| crystal | symmetry | case | theory | remark | result | lab value |
|---|---|---|---|---|---|---|
| fcc ScH2 | - | under biaxial strain of +3% in the (001) plane, other dimensions fixed | DFT (LDA) | - | mean density of states in a window of roughly ±0.2 eV centred on E_F 0.263 states/eV per atom; Fermi velocity averaged over the Fermi surface 5.165 10⁵ m/s | - |
| trigonal SnSSe | P-3m1, No. 164 | in the WSSe lattice | DFT (LDA) | - | mean density of states in a window of roughly ±0.2 eV centred on E_F 0.514 states/eV per atom | - |
| L10 PdFe | P4/mmm, No. 123 | - | PW91 | - | mean density of states in a window of roughly ±0.2 eV centred on E_F 0.685 states/eV per atom; Fermi velocity averaged over the Fermi surface 4.659 10⁵ m/s; spin polarisation in the vicinity of the Fermi level -61.47 %; largest on-site spin moment 2.923 μB | ordered moment 3.01 μB (for Fe, extrapolated from room temperature to 0 K, by neutron diffraction) |
| orthorhombic ordered In0.875Ga0.125 | Cmmm, No. 65 | uniaxially strained by +1.5% along [100] | DFT-PBE | - | mean density of states in a window of roughly ±0.2 eV centred on E_F 0.462 states/eV per atom; uniaxial normal stress (compression negative) 0.049 GPa | - |
| trigonal ordered In0.25Ga0.75Te | P3m1, No. 156 | - | DFT (LDA) | - | mean density of states in a window of roughly ±0.2 eV centred on E_F 0.019 states/eV per atom | - |
| cubic Fe4N | Pm-3m, No. 221 | - | WC | - | mean density of states in a window of roughly ±0.2 eV centred on E_F 1.091 states/eV per atom; spin polarisation in the vicinity of the Fermi level -27.15 %; largest on-site spin moment 2.877 μB | ordered moment 2 μB (for Fe, face-centre site next to N, approximate) |
| TiAl3-type VPd3 | - | -2.4% (001) biaxial strain | DFT-PBEsol | - | mean density of states in a window of roughly ±0.2 eV centred on E_F 0.811 states/eV per atom; Fermi velocity averaged over the Fermi surface 3.197 10⁵ m/s; spin polarisation in the vicinity of the Fermi level 19.78 %; largest on-site spin moment 0.380 μB; mean in-plane stress (negative in compression) -7.078 GPa | - |
| hexagonal MnTe | P63/mmc, No. 194 | uniaxially strained by +1% along [11-20] | DFT (LDA) | not the ground state | mean density of states in a window of roughly ±0.2 eV centred on E_F 1.264 states/eV per atom; Fermi velocity averaged over the Fermi surface 2.749 10⁵ m/s; spin polarisation in the vicinity of the Fermi level -48.34 %; largest on-site spin moment 3.176 μB | MnTe (P63/mmc): ordered moment 4.62 μB (for Mn, at 2 K, by neutron diffraction, on a single crystal) |
| ZrWSe2Te2 | P3m1 | - | PBE+D3(BJ) | - | mean density of states in a window of roughly ±0.2 eV centred on E_F 0.454 states/eV per atom | - |
| W2CuAl5 | P4/mmm | +0.8% uniaxial strain along [100] | DFT-PBEsol | - | mean density of states in a window of roughly ±0.2 eV centred on E_F 0.121 states/eV per atom; elastic strain energy 0.445 meV/atom; uniaxial normal stress (compression negative) 1.354 GPa | - |
| Cu4Ag2GaSn | Amm2 | -2% biaxial strain in the (010) plane | WC | - | mean density of states in a window of roughly ±0.2 eV centred on E_F 0.265 states/eV per atom | - |
| cubic Ag3Sb | Pm-3m, No. 221 | pressurized to 10 GPa | PW91 | - | mean density of states in a window of roughly ±0.2 eV centred on E_F 0.271 states/eV per atom | - |
| tetragonal Fe2Co | I4/mmm, No. 139 | - | DFT-PBE | not the ground state | mean density of states in a window of roughly ±0.2 eV centred on E_F 1.507 states/eV per atom; Fermi velocity averaged over the Fermi surface 2.608 10⁵ m/s; spin polarisation in the vicinity of the Fermi level 21.99 %; largest on-site spin moment 2.148 μB | - |
| orthorhombic VNbO4 | Cmmm, No. 65 | - | DFT-PBEsol | - | mean density of states in a window of roughly ±0.2 eV centred on E_F 0.567 states/eV per atom; spin polarisation in the vicinity of the Fermi level 82.42 %; largest on-site spin moment 1.486 μB | - |
| VSe2 | P-3m1 | at 3 GPa | rev-vdW-DF2 | - | mean density of states in a window of roughly ±0.2 eV centred on E_F 0.788 states/eV per atom; Fermi velocity averaged over the Fermi surface 3.077 10⁵ m/s | - |
| rhombohedral Hf2Mo3C5 | R-3m, No. 166 | +3% (0001) biaxial strain | DFT-PBE | - | mean density of states in a window of roughly ±0.2 eV centred on E_F 0.388 states/eV per atom | - |
| orthorhombic CdGeO2I2 | Pmm2, No. 25 | - | PBE+D3(BJ) | - | mean density of states in a window of roughly ±0.2 eV centred on E_F 0.228 states/eV per atom | - |
| orthorhombic ScB3Sb4 | Imm2, No. 44 | pressurized to 3 GPa | r2SCAN+rVV10 | - | mean density of states in a window of roughly ±0.2 eV centred on E_F 0.484 states/eV per atom | - |
| hcp Ag | - | - | DFT (LDA) | - | mean density of states in a window of roughly ±0.2 eV centred on E_F 0.285 states/eV per atom; Fermi velocity averaged over the Fermi surface 13.40 10⁵ m/s; Drude plasma energy ħω_p averaged over directions 8.890 eV; free-carrier plasma energy in the ab plane 8.914 eV; bare c-axis plasma frequency ω_p,c 8.842 eV; bulk resistivity × MFP, directional mean 8.618 10⁻¹⁶ Ω m² | Ag (Fm-3m): plasma energy 8.9 eV (Drude fit to optical data), plasma energy 9.2 eV (optical constants); Ag (phase not stated): plasma energy 9.01 eV (Drude fit to measurements, epsilon infinity taken as 1) |
| trigonal WTaSe3Te | P3m1, No. 156 | +2.4% (0001) biaxial strain | WC | - | mean density of states in a window of roughly ±0.2 eV centred on E_F 0.471 states/eV per atom | - |
| InGaNAs | R3m | - | MS2 | - | mean density of states in a window of roughly ±0.2 eV centred on E_F 0.302 states/eV per atom | - |
| ZrSnSe4 | - | sheet | DFT-PBEsol | - | mean density of states in a window of roughly ±0.2 eV centred on E_F 0.197 states/eV per atom | - |
| hexagonal SiC | P63/mmc, No. 194 | uniaxially strained by +2% along [11-20] | DFT (LDA) | - | mean density of states in a window of roughly ±0.2 eV centred on E_F 0.112 states/eV per atom; elastic strain energy 5.625 meV/atom; uniaxial normal stress (compression negative) 10.71 GPa | - |
| orthorhombic TiNbGe2Si2 | F222, No. 22 | uniaxially strained by +2% along [010] | DFT-PBEsol | - | mean density of states in a window of roughly ±0.2 eV centred on E_F 0.293 states/eV per atom; elastic strain energy 5.238 meV/atom; uniaxial normal stress (compression negative) 5.425 GPa | - |
| trigonal TiNb2N3 | P-3m1, No. 164 | - | DFT-PBEsol | - | mean density of states in a window of roughly ±0.2 eV centred on E_F 0.451 states/eV per atom | - |
| rock salt HfN | Fm-3m, No. 225 | - | DFT (r2SCAN) | - | mean density of states in a window of roughly ±0.2 eV centred on E_F 0.296 states/eV per atom; Fermi velocity averaged over the Fermi surface 11.13 10⁵ m/s; G_Hill 168.6 GPa; VRH-averaged elastic modulus E 424.1 GPa; stiffness matrix element C11 633.0 GPa; stiffness matrix element C12 121.8 GPa | shear modulus 202 GPa (cubic), Young's modulus 411 GPa (rock salt), C11 679 GPa (295 K, neutron scattering), C12 119 GPa (295 K, neutron scattering) |
| monoclinic TaNb2N3 | Cm, No. 8 | - | DFT-PBE | - | mean density of states in a window of roughly ±0.2 eV centred on E_F 0.087 states/eV per atom | - |
| TlInAs2 | P4/mmm | - | SCAN | - | mean density of states in a window of roughly ±0.2 eV centred on E_F 0.372 states/eV per atom; Fermi velocity averaged over the Fermi surface 8.194 10⁵ m/s | - |
| tetragonal KAgPbN2 | P-4m2, No. 115 | - | DFT-PBEsol | - | mean density of states in a window of roughly ±0.2 eV centred on E_F 1.004 states/eV per atom | - |
| tetragonal Si5C3Ge2 | I-4m2, No. 119 | uniaxially strained by +1.2% along [001] | DFT (LDA) | - | mean density of states in a window of roughly ±0.2 eV centred on E_F 0.231 states/eV per atom | - |
| monoclinic RuPtNi2Ge4 | Pm, No. 6 | -1.2% (001) biaxial strain | DFT (r2SCAN) | - | mean density of states in a window of roughly ±0.2 eV centred on E_F 0.277 states/eV per atom | - |
| L12 Pd3Fe | Pm-3m, No. 221 | - | DFT-PBEsol | - | mean density of states in a window of roughly ±0.2 eV centred on E_F 0.923 states/eV per atom; spin polarisation in the vicinity of the Fermi level -50.61 %; G_Hill 78.50 GPa; VRH-averaged elastic modulus E 208.3 GPa; stiffness matrix element C11 263.4 GPa; stiffness matrix element C12 168.3 GPa | C11 206 GPa (L12 ordered (Cu3Au type), 80 K) |